Within r2SCAN+D3(BJ)-ATM+SOC, Sn incorporated on the Al sublattice (SnAl) (site 3 of 3) in In2Al5Sb7 (indium aluminum antimonide) [I-4m2] (substituted fraction x = 1/10) (remark: doubtful: it includes the strain energy of another functional's geometry) is found to have a substitution energy of 1.26 eV.
rhombohedral BaBiO3 was studied in rMS-RPBEl, where its electronic density of states near the Fermi level (within about 0.4 eV) equals 0.089 states/eV per atom.
Within DFT-PBEsol, the Ti-Ir-Rh compound Ti2IrRh5 [I4/mmm] is found to have an electronic density of states near the Fermi level (within about 0.4 eV) of 0.863 states/eV per atom and a mixing enthalpy with respect to Pm-3m TiIr3 and Pm-3m TiRh3 of -2.256 meV/atom.
Within r2SCAN+SOC, a substitutional Pd impurity (PdGe) (site 1 of 2) in ST12 Ge (substituted fraction x = 1/48) (remark: doubtful: it includes the strain energy of another functional's geometry) is found to have a substitution energy of 0.85 eV.
ClPZn2 [I-42d] was studied in mBEEF, where its E_form equals -0.61 eV per atom.
the Mn-Fe-Co compound Mn2Fe2Co3 [I4/mmm] was studied in DFT-PBEsol, where its electronic density of states near the Fermi level (within about 0.2 eV) equals 1.291 states/eV per atom, its spin polarization around the Fermi energy equals -6.31 %, its G_VRH equals 93.88 GPa, its isotropic Young's modulus in the Voigt–Reuss–Hill (VRH) scheme equals 247.3 GPa, its C11 equals 290.9 GPa and its C12 equals 178.8 GPa.
In the lab, bulk MgTe (F-43m) shows a band gap of 3.5 eV (quoted in the Experimental column of Table 1). Within evGW0@r2SCAN, a freestanding sheet of MgTe (magnesium telluride) [R-3m] (1 ML) is found to have a theoretical minimum vertical band gap of 5.592 eV.
Within PBEsol+DMFT, AlCo2Ir2Ti2Zn [P-4m2] is found to have a largest screened d-shell local moment in the paramagnetic phase of 0.449 μB and a max. d-shell μ_inst of 1.567 μB.
Within DFT (LDA), the AsGaIn2P2(100) surface [I-4m2] (8.2 Å slab) is found to have an electron affinity of 4.14 eV.
The (110) surface of cubic BaF2 [Fm-3m] (10.9 Å film) was studied in hybrid DFT (HSE06), where its mean nearest-neighbor separation equals 2.617 angstrom, its slab thickness d between the centres of the outermost atoms equals 8.626 angstrom and its minimum atomic pair distance r_min equals 2.567 angstrom.
Within DFT (r2SCAN), a (100)-oriented surface of Ga2AlAs3 (gallium aluminum arsenide) [C2] (6.0 Å slab) is found to have an electron affinity of 4.76 eV.
The (110) surface of Sr2SnO4 [Cmce] (13.0 Å film) was studied in DFT (r2SCAN), where its surface energy γ equals 1.30 J m-2.
Within SOGGA, BaBiO6ScSr [R3] is found to have an E_form of -2.50 eV per atom.
Within r2SCAN+rVV10, the AlBN2(010) surface [Pc] (16.9 Å slab) is found to have an ionization potential (IP) of 5.24 eV.
Within MACE-MPA-0 (machine-learned potential), Ge3N4O3Y2 [P-421m] is found to have a frequency of the lowest Γ-point optical mode (negative values denote imaginary frequencies) of 61.33 cm-1.
Within r2SCAN+rVV10, the (100) surface of MnNi4Ge [C2/m] (15.0 Å film) (remark: doubtful: it includes the strain energy of another functional's geometry) is found to have a surface energy γ of 2.58 J m-2.